crystal	space group	system	measured	theory	calculated E<sub>gap</sub> [eV]
tetragonal HfO<sub>2</sub>	-	-1.5% biaxial strain in (001), no Poisson relaxation	unstrained HfO2 (phase not stated): band gap = 5.8 eV (approximate)	PBEsol	4.52
CdSeTeZn	Pm	-2% biaxial strain parallel to (001)	-	HSE06@PBE	1.34
ordered PbS<sub>0.5</sub>Se<sub>0.5</sub>	P3m1	-	PbS0.5Se0.5 (alloy, Fm-3m): band gap = 0.33 eV (300 K)	PBEsol0	2.22
ordered Si<sub>0.5</sub>Ge<sub>0.125</sub>Sn<sub>0.375</sub>	P2	uniaxially strained by +3% along [010], zero transverse strain	-	r2SCAN	0.00
Co<sub>4</sub>Ir<sub>2</sub>MoW	Amm2	-	-	PW91	0.00
Al4Se3S	P3m1	+2.4% biaxial strain in the (0001) plane, other dimensions held	-	PBE+D3(BJ)	1.08
Zr3Ge3Si6N16	P1	-	-	r2SCAN	3.30
AlAsBiP	Pmm2	at the lattice parameters of InAlPAs	-	RPBE	0.00